Simulation summary

compound & symmetry & system & expt. & theory & remark & result \\
\hline
B1 hafnium monocarbide & - & - & formation enthalpy -208 kJ/mol (298 K) & DFT (r2SCAN) & - & enthalpy of formation -1.09 eV per atom \\
wurtzite beryllium selenide & - & - & - & DFT (r2SCAN) & - & V/N 17.2 Å³ per atom \\
niobium-doped WSe2 with a dopant concentration of 10^20.6 cm⁻³, annealed at 700 °C after growth at 1100 °C, an anion share of 0.6 and a hydrogen partial pressure of 10^0 bar & - & - & - & our DFT code (r2SCAN) & - & log₁₀ of the hole density in cm⁻³ 20.60; acceptor ionisation energy 0.0823 eV; log₁₀(solubility/cm⁻³) 21.09; supersaturation of the dopant -0.329 eV \\
titania (TiO2) & Pmmn & - & - & rev-vdW-DF2 & - & net spin moment 0.00 Bohr magnetons per atom \\
AlBe2CuTe4 & I-42m & - & - & HSE06+D3 & - & theoretical bandgap 2.26 eV \\
Ga2NiLa & Cmcm & (010) face & - & RPBE & on (010), nearest to Ga and La & DFT-RPBE NH3 dissociation barrier starting from the gas-phase molecule 0.24 eV; DFT-RPBE NH3 dissociation barrier relative to the adsorbed molecule 0.80 eV; DFT-RPBE transition state energy for dissociative chemisorption of NH3 0.24 eV; final-state energy E_FS for NH3 dissociation (adjacent fragments, RPBE) -1.07 eV \\
SiO2: α-quartz with 1 C and 2 H added, in charge state +2, structure 613c51 & - & - & - & DFT (r2SCAN) & - & energy relative to the initial configuration -4.60 eV \\
F–Si(O)–Si–Br dimer & - & - & - & VASP (PBE, initial state) & - & Si 2p binding energy shift of the right atom 0.43 eV \\
HgRu2Ba2As2 & I4/mmm & - & - & r2SCAN+rVV10 & - & V/N 25.0 Å³ per atom \\
Cs2Ba2Te3 & I213 & - & - & DFT (r2SCAN) & - & V/N 44.7 Å³ per atom \\
TaLaO2F4 & C2/m & - & - & r2SCAN+rVV10 & - & theoretical density 5.62 g cm⁻³; cohesive energy E_c 6.50 eV per atom \\
SrBa2Br6 & Immm & - & - & r2SCAN+U ΔSCF, scaled to measurement & - & predicted lowest 4f → 5d excitation energy of Eu²⁺ 3.18 eV \\
rubidium germanium tribromide (RbGeBr3) & P2_1/m & - & - & hybrid DFT (HSE06) & - & theoretical min. direct gap 4.07 eV \\
RhLaGe & Pmmn & no spin & - & r2SCAN+rVV10 & - & enthalpy of formation -0.95 eV per atom \\
AlAcSi & P-6m2 & (0001) face & - & DFT (r2SCAN) & - & E_surf 1.20 J m⁻² \\
LiKSi2O5 & P2_1 & - & - & an estimate of Eu²⁺'s light (r2SCAN+U ΔSCF and a learned potential's force constants) & - & estimated Eu²⁺ Stokes shift 0.38 eV; estimated Eu²⁺ emission bandwidth at 300 K 244 meV \\